Calculated properties

| compound | symmetry | system | method | remark | highest phonon wavenumber at q = 0 (without LO–TO splitting) [cm⁻¹] | experimental value |
|---|---|---|---|---|---|---|
| ZnHg4S3Se2 | R3m | - | Stillinger-Weber (force field) | without LO-TO splitting | 403 | - |
| cadmium gallium telluride | P-42m | - | DFT (r2SCAN) | without LO-TO splitting | 224 | CdGa2Te4 (I-4): highest zone-centre phonon 234 cm⁻¹ (Raman scattering) |
| ordered GeSe0.5Te0.5 | Pmm2 | - | PET-OMat-S (machine-learned potential) | without LO-TO splitting | 167 | - |
| ordered Sn0.5Ge0.5Se2 | C2/m | +1.5% biaxial (100) strain at constant perpendicular cell length | BEEF-vdW | without LO-TO splitting | 251 | - |
| Ti2MoHfSi4 | Pm | - | DFT (PBEsol) | without LO-TO splitting | 462 | - |
| Al4Ti | I4/mmm | - | PET-OMAD-S (machine-learned potential) | without LO-TO splitting | 291 | - |
| NiAs-type niobium(II) sulfide | - | biaxially strained by +1.5% in the (10-10) plane | DFT (PBEsol) | without LO-TO splitting | 383 | - |
| KHBr2 | R-3m | uniaxially strained by -1.2% along [1-100] | hybrid DFT (HSE06) | without LO-TO splitting | 709 | - |
| SnAlMg2 | I4/mmm | - | PET-MAD-S 1.6 (machine-learned potential) | without LO-TO splitting | 254 | - |
| AlGa4AgS8 | P-42m | lattice fixed to that of AgGa4AlSe8 | SevenNet-l3i5+D3(BJ) (machine-learned potential) | without LO-TO splitting | 422 | - |
| AuLaO2 | R-3m | biaxially strained by +1% in the (0001) plane | BLYP | without LO-TO splitting | 570 | - |
| rock-salt zirconium(III) nitride | Fm-3m | biaxially strained by -0.8% in the (111) plane | DFT (PBEsol) | without LO-TO splitting | 510 | - |
| TiTe3 | P21/m | - | rVV10 | without LO-TO splitting | 237 | - |
| Mg3NSb | Pm-3m | pressurized to 2 GPa | DFT (PBEsol) | without LO-TO splitting | 476 | - |
| dimagnesium silicate | I-42d | - | DFT (PBEsol) | without LO-TO splitting | 934 | Mg2SiO4 (spinel, Fd-3m): highest zone-centre phonon 837 cm⁻¹ (powder, micro-Raman) |
| CuNa2LiO2 | I4/mmm | - | DFT (PBEsol) | without LO-TO splitting | 777 | - |
| Ti4C2SbP | P-6m2 | - | PET-OMAD-S (machine-learned potential) | without LO-TO splitting | 592 | - |
| Sc2SnP | R-3m | - | DFT (r2SCAN) | without LO-TO splitting | 359 | - |
| TaLaBa2Se6 | R-3 | - | DFT (r2SCAN) | without LO-TO splitting | 250 | - |
| AgRbH2I4 | I222 | - | DFT (r2SCAN) | without LO-TO splitting | 702 | - |
| ditantalum silicide | P-3m1 | - | HISS | without LO-TO splitting | 454 | - |
| InPd2Ta | P4/mmm | - | DFT (PBEsol) | without LO-TO splitting | 185 | - |
| omega-columbium | P6/mmm | uniaxially strained by +1.5% along [1-100] | EAM (force field) | without LO-TO splitting | 131 | - |
| AlCd2AgTe4 | I-42m | biaxially strained by +3% in the (001) plane | DFT (PBEsol) | without LO-TO splitting | 294 | - |
| ordered BaS0.25Se0.75 | R-3m | - | DFT (r2SCAN) | without LO-TO splitting | 213 | - |
| AgPt2Y | I4/mmm | - | BEEF-vdW | without LO-TO splitting | 178 | - |
| SnInNb | Cmcm | - | DFT (PBEsol) | without LO-TO splitting | 220 | - |
| GaInZnS4 | I-4 | lattice fixed to that of ZnInGaSe4 | BEEF-vdW | without LO-TO splitting | 285 | - |
| Zn3S2Se | Cmc21 | - | SevenNet-l3i5 (machine-learned potential) | without LO-TO splitting | 296 | - |
| RhAcH6 | R-3m | biaxially strained by -1% in the (0001) plane | PET-OMat-S+D3(BJ) (machine-learned potential) | without LO-TO splitting | 1948 | - |
| Sr2ScAuO6 | Fm-3m | - | DFT (PBEsol) | without LO-TO splitting | 789 | - |
| tetragonal silicon(IV) sulfide | - | under uniaxial strain of +1% in the [100] direction, other dimensions fixed | DFT (PBEsol) | without LO-TO splitting | 540 | unstrained SiS2 (bulk chain structure of edge-sharing tetrahedra, Ibam): highest zone-centre phonon 630 cm⁻¹ (Raman) |